DFT results

## GdGaGe in #187
r2SCAN meta-GGA results
remark: doubtful
DOS within ~0.2 eV of E_F: 0.273 states/eV per atom
spin polarization near E_F: -21.05 %

## triniobium germanide in #223, constrained to the V3Ge lattice
DFT (PBEsol) results
DOS within ~0.2 eV of E_F: 0.993 states/eV per atom

## delta′-niobium(III) nitride
DFT (PBE) results
DOS within ~0.2 eV of E_F: 0.202 states/eV per atom
Fermi velocity averaged over the Fermi surface: 4.504 10⁵ m/s

## BiFeO3 in R3c, +1% biaxial strain in the (0001) plane
revTPSS results
remark: not the ground state
DOS within ~0.2 eV of E_F: 0.552 states/eV per atom
spin polarization near E_F: -51.21 %
largest atomic spin magnetic moment: 2.981 μ_B
observed: unstrained BiFeO3 (rhombohedrally distorted perovskite, R3c): ordered moment 4.11 μB (single crystal, for Fe)

## Ti2Mo2CN3 in #44
DFT (PBE) results
DOS within ~0.2 eV of E_F: 0.376 states/eV per atom

## TiCoSi in P-62m
DFT (PBEsol) results
DOS within ~0.2 eV of E_F: 0.717 states/eV per atom

## Ir2Au2Ga3Al3 in #6
revPBE results
DOS within ~0.2 eV of E_F: 0.208 states/eV per atom

## SnSi3 in #156, constrained to the GeSi3 lattice
PW91 results
DOS within ~0.2 eV of E_F: 0.095 states/eV per atom

## lithium gallium ditelluride in #166, constrained to the InGaTe2 lattice
DFT (PBE) results
DOS within ~0.2 eV of E_F: 0.466 states/eV per atom
Fermi velocity averaged over the Fermi surface: 3.579 10⁵ m/s

## CaZn2Cu3 in #65, ε = +3% along [100], all other strain components zero
r2SCAN meta-GGA results
remark: doubtful: the k-mesh, or the interpolation on it, may be too coarse
DOS within ~0.2 eV of E_F: 0.427 states/eV per atom

## hexagonal manganese monotelluride, +0.8% isotropic strain within the (0001) plane
DFT-LDA results
remark: doubtful
DOS within ~0.2 eV of E_F: 0.725 states/eV per atom

## ZrC in Fm-3m, on the lattice of TaC
DFT (PBE) results
DOS within ~0.2 eV of E_F: 0.136 states/eV per atom

## MnFeAl2Sn2 in P-4m2, -3.6% biaxial strain in the (001) plane, other dimensions held
AM05 results
DOS within ~0.2 eV of E_F: 0.749 states/eV per atom
spin polarization near E_F: -62.21 %
largest atomic spin magnetic moment: 1.773 μ_B
energy difference ΔE with respect to the unstrained lattice: 39.88 meV/atom
direction-averaged in-plane stress σ_ip (positive for tension): -11.63 GPa

## VNbCN in #156, +3% isotropic strain within the (11-20) plane
r2SCAN+rVV10 results
DOS within ~0.2 eV of E_F: 0.519 states/eV per atom
Fermi velocity averaged over the Fermi surface: 3.309 10⁵ m/s

## D022-TiGa3 in I4/mmm
DFT (PBEsol) results
DOS within ~0.2 eV of E_F: 0.354 states/eV per atom
Fermi velocity averaged over the Fermi surface: 5.553 10⁵ m/s

## CuHg4As3 in P-6m2
DFT (PBEsol) results
DOS within ~0.2 eV of E_F: 0.378 states/eV per atom

## RuPdZn2 in Pmm2, +1% biaxial strain in the (010) plane, other dimensions held
DFT (PBE) results
DOS within ~0.2 eV of E_F: 0.731 states/eV per atom
Fermi velocity averaged over the Fermi surface: 3.555 10⁵ m/s

## AgCu2Sn in #225, +4.5% isotropic strain within the (111) plane
DFT-LDA results
DOS within ~0.2 eV of E_F: 0.252 states/eV per atom

## YSn3 in Fm-3m
rev-vdW-DF2 results
DOS within ~0.2 eV of E_F: 0.741 states/eV per atom
Fermi velocity averaged over the Fermi surface: 6.093 10⁵ m/s

## δ-TiH2 in Fm-3m
WC results
remark: doubtful: the average over energy may be far from the value at the Fermi level itself, and can even change the other way
DOS within ~0.2 eV of E_F: 0.566 states/eV per atom

## ZrW in Cmmm
DFT-LDA results
DOS within ~0.2 eV of E_F: 1.144 states/eV per atom
Fermi velocity averaged over the Fermi surface: 5.430 10⁵ m/s

## CuAl4 in Ccce
DFT-LDA results
DOS within ~0.2 eV of E_F: 0.337 states/eV per atom

## HfZrNbSe6 in #156
vdW-DF2 results
DOS within ~0.2 eV of E_F: 0.334 states/eV per atom

## WCr7 in #10
SCAN results
DOS within ~0.2 eV of E_F: 0.631 states/eV per atom

## Be5Hf in #191
DFT (PBE) results
DOS within ~0.2 eV of E_F: 0.229 states/eV per atom

## BiVO2Se2 in #187
PBE+D3(BJ) results
remark: doubtful
DOS within ~0.2 eV of E_F: 0.565 states/eV per atom

## Ce3Hg in #139
DFT (PBEsol) results
DOS within ~0.2 eV of E_F: 3.400 states/eV per atom
Fermi velocity averaged over the Fermi surface: 1.563 10⁵ m/s
spin polarization near E_F: 23.62 %
largest atomic spin magnetic moment: 0.353 μ_B

## V2FeNiS2 in #6
DFT (PBEsol) results
DOS within ~0.2 eV of E_F: 0.883 states/eV per atom
spin polarization near E_F: -3.07 %
largest atomic spin magnetic moment: 1.183 μ_B

## HfTaCSi in #123
PW91 results
DOS within ~0.2 eV of E_F: 0.394 states/eV per atom
Fermi velocity averaged over the Fermi surface: 5.777 10⁵ m/s

## MgCuPI in #25
DFT (PBEsol) results
DOS within ~0.2 eV of E_F: 0.505 states/eV per atom
Fermi velocity averaged over the Fermi surface: 3.427 10⁵ m/s

## Ti3MoN2 in #44
LDA+SOC results
DOS within ~0.2 eV of E_F: 0.723 states/eV per atom

## Co3PtGeSi3 in R3, +1.5% biaxial strain in the (11-20) plane
SCAN results
DOS within ~0.2 eV of E_F: 0.453 states/eV per atom